Calculated properties

formula  space group  system  experiment  theory  remark  result
hexagonal MgZnGa  P63/mmc  -  -  HSE06  -  formation energy from the elements -0.10 eV atom⁻¹
orthorhombic Ca2PdGa3  Fmmm  -  -  r2SCAN  -  cell volume per atom 21.2 Å3/atom
D022 vanadium trialuminide  -  -1% biaxial strain parallel to (110)  -  PBEsol+DMFT  -  maximum dynamically screened moment of a d shell in the paramagnetic state 0.146 μ_B; largest instantaneous d-shell magnetic moment 1.835 μ_B; quasiparticle mass enhancement 1/Z 1.246
hexagonal Mg3Y3PtAuAl  P-6  -  -  HSE06  doubtful: it includes the strain energy of another functional's geometry  formation energy from the elements -0.72 eV atom⁻¹
GaSe  Fm-3m  -  GaSe (P-6m2): bulk modulus 35.5 GPa (synchrotron X-ray diffraction in a diamond anvil cell)  PBEsol  -  incompressibility 71 GPa
filled skutterudite LaOs4As12  -  -  a = 8.544 Å (filled skutterudite)  r2SCAN  -  unit-cell edge length a 8.578 Å; density ρ 9.464 g/cm3; average nearest-neighbor distance 2.508 Å; minimum first-shell distance around Os 2.462 Å; maximum distance from Os to its first-shell neighbors 2.462 Å
NaBaZnBi  F-43m  -  -  r2SCAN  -  formation energy from the elements -0.51 eV atom⁻¹
trigonal NbVSSe3  P3m1  -  -  rev-vdW-DF2  -  net magnetic moment μ 0.07 μB per atom
4H-silicon carbide  -  initialized in the P63mc phase  formation enthalpy -66.6 kJ/mol (4H)  PET-MAD-S 1.6+D3(BJ) (machine-learned potential)  -  formation energy from the elements -0.36 eV atom⁻¹
tetragonal Fe2PtB2  P4/mbm  constrained to the Fe2NiB2 lattice  -  HISS  -  calculated bandgap energy 0.00 eV
tetragonal perovskite SRO  I4/mcm  -1.2% biaxial strain parallel to (100)  unstrained SrRuO3 (Pnma): volume 12.08 Å³/atom (diffraction)  PBEsol  doubtful  cell volume per atom 11.8 Å3/atom
RhAg3Cu4  P2/m  -  -  PBEsol  -  cell volume per atom 13.7 Å3/atom
tetragonal ordered TaNiAl0.5In0.5  P-4m2  -  -  LDA  -  cell volume per atom 16.0 Å3/atom
tetragonal V5Ru4Pt  P4/mmm  constrained to the V5Ru4Co lattice  -  PBEsol  -  density of states N(E) averaged over approximately EF ± 0.2 eV 1.589 states/eV per atom; spin polarization near the Fermi level 13.30 %; maximum local spin moment 0.367 μ_B
foordite tin niobate  -  -  volume 12.87 Å³/atom (diffraction)  r2SCAN  -  cell volume per atom 13.0 Å3/atom
LiGaSe2  P4/nmm  Pccm order with 0% unlike pairs  -  PET-OMat-S (machine-learned potential)  doubtful: it includes the strain energy of another functional's geometry  formation energy from the elements -0.50 eV atom⁻¹
orthorhombic Ru2Co3Ga  Cmmm  -  -  PBEsol  -  density ρ 10.48 g/cm3; average nearest-neighbor distance 2.421 Å; unit-cell edge length a 4.134 Å; b 12.64 Å; lattice parameter c 2.722 Å; average Ru-site bond length (8 nearest neighbors) 2.548 Å
rhombohedral Ba3SiS4O  R3m  under an applied pressure of 0.5 GPa  -  r2SCAN+SOC  -  cell volume per atom 27.7 Å3/atom
chalcopyrite cadmium silicon arsenide  -  -  -  r2SCAN  -  harmonic average of the effective mass of holes over crystal directions 0.161 mₑ
rhombohedral Ti3WCu3  R3m  -  -  SevenNet-0 (machine-learned potential)  doubtful: it relaxed to a cell whose proportions differ from the given one's by over 8%; without LO-TO splitting  highest optical phonon frequency at Γ 254 cm^-1
CaCoF5  C2/m  -3% biaxial strain in the (001) plane  -  HSE06  -  calculated lowest direct band-gap energy E_dir 4.487 eV; maximum local spin moment 3.295 μ_B; strain energy per atom 21.31 meV/atom; mean in-plane stress (negative in compression) -7.883 GPa
tetragonal ScPdSn2  P4/nmm  -  -  r2SCAN  -  formation energy from the elements -0.60 eV atom⁻¹
cubic CaSnS2  Fd-3m  -  -  LDA  -  effective mass of electrons 0.31 mₑ
cubic V6GaRh  Pm-3  -  -  SCAN  -  density of states N(E) averaged over approximately EF ± 0.2 eV 0.963 states/eV per atom